Computed values

γ′-V₂O₅, no spin; DFT (r2SCAN); V/N: 13.8 Å^3/atom [measured: V2O5 (Pmmn): volume 12.80 Å³/atom (292 K, diffraction)]